Computed values

Within CHGNet 0.3.0 (machine-learned potential), Ti$_{3}$SeS$_{2}$ (Cm, #8) (-0.8% [100] uniaxial strain) is found to have a strain energy E$_{s}$ of 0.244 meV/atom and a tension-positive uniaxial stress of -0.633 GPa.

Within PBEsol, PbLa$_{2}$ZrO$_{6}$ (I$\bar{4}$2m, #121) (remark: doubtful) is found to have a hole effective mass m$_{h}$* harmonically averaged over directions of 0.931 m_e.

MgCd$_{2}$Te$_{3}$ (P3m1, #156) was studied in PET-OMat-S+D3(BJ) (machine-learned potential), where its volume equals 34 Å3/atom.

Within SevenNet-0 (machine-learned potential), NbW$_{2}$Mo (P2/m, #10) (ε$_{biax}$ = +2% in the (001) plane) is found to have a strain energy E$_{s}$ of 9.873 meV/atom and an avg. in-plane stress (+ = tension) of 4.837 GPa.

YGa$_{3}$ (Pm$\bar{3}$m, #221) was studied in PBEsol, where its ΔH$_{f}$ equals -0.6 eV/atom.

LiCoF$_{4}$ (P2$_{1}$/c, #14) (+2% [100] uniaxial strain) was studied in MACE-MPA-0 (machine-learned potential) (remark: not the ground state), where its volume equals 12 Å3/atom. As measured, unstrained LiCoF4 (P21/c) has a volume of 10.65 Å³/atom (diffraction).

Pb3Ti2SnO9 (Cm) (-3% uniaxial strain along [001], other dimensions held) was studied in PBE, where its theoretical E$_{g}$ (direct) equals 2.227 eV.

TiSiC$_{2}$ (R3m, #160) was studied in PET-OMat-S (machine-learned potential) (remark: without LO-TO splitting), where its highest Γ-point phonon frequency equals 734 cm⁻¹.

Sn3Si3CGe5 (P3m1) was studied in LDA, where its theoretical E$_{g}$ equals 0.0 eV.

Ga$_{3}$P$_{2}$As (P3m1, #156) (+1.5% shear, axes [11$\bar{2}$0] and [0001]) was studied in GLLB-SC, where its hole effective mass m$_{h}$* harmonically averaged over directions equals 0.204 m_e.

Within PBEsol, Ni is found to have a bulk modulus B of 232 GPa. When it is measured, the bulk modulus is 188 GPa (fcc, 0 K).

ordered LiCl$_{0.8}$Br$_{0.2}$ (I4/mmm, #139) was studied in PBEsol, where its average electron effective mass equals 0.44 m_e.

Within RPBE, Mn$_{3}$AlC (Pm$\bar{3}$m, #221) (at p = 10 GPa) is found to have a volume of 11 Å3/atom.

Ca$_{3}$Hf$_{3}$Cd$_{2}$C$_{2}$ (P$\bar{4}$m2, #115) was studied in SCAN, where its electronic density of states near the Fermi level (within about 0.2 eV) equals 0.806 states/eV per atom.

B$_{4}$NP$_{3}$ (R3m, #160) was studied in PET-MAD-S 1.6 (machine-learned potential), where its elastic stiffness c44 equals 154.6 GPa.

ordered Sc$_{0.25}$In$_{0.5}$Ga$_{0.25}$N (P3m1, #156) was studied in PBEsol (remark: without LO-TO splitting), where its highest Γ-point phonon frequency equals 651 cm⁻¹.

Within PBEsol, Sr$_{3}$Hf$_{2}$SnO$_{9}$ (P4/mmm, #123) is found to have an average electron effective mass of 0.42 m_e.

CaRuO$_{3}$ (I4/mcm, #140) was studied in revPBE (remark: doubtful: it includes the strain energy of another functional's geometry), where its ΔH$_{f}$ equals -1.6 eV/atom.

Within LDA, a two-dimensional (2D) nanosheet of ZrSe$_{2}$ is found to have a valence band maximum below the vacuum level of 5.7 eV.

Within PBEsol, Ti$_{3}$Ta$_{2}$Al$_{11}$ (P4mm, #99) (+1.2% [100] uniaxial strain) is found to have an electronic density of states near the Fermi level (within about 0.4 eV) of 0.411 states/eV per atom, a strain energy E$_{s}$ of 1.137 meV/atom and a tension-positive uniaxial stress of 1.929 GPa.

PdNiAg2 (Pmmm) (no spin) was studied in PBEsol (remark: doubtful: it includes the strain energy of another functional's geometry), where its relative energy E$_{rel}$ (FM-initialized state taken as zero) equals -2.87 meV per Ni atom.

ordered Hf$_{0.6}$Zr$_{0.4}$C (R$\bar{3}$m, #166) was studied in revPBE, where its theoretical E$_{g}$ equals 0.0 eV.

Within MACE-MPA-0 (machine-learned potential), MoFeCu2 (Pmmm) is found to have a volume of 13 Å3/atom.

FeSi-type CoSi (ε$_{biax}$ = -1% in the (001) plane) was studied in PBE, where its volume equals 11 Å3/atom.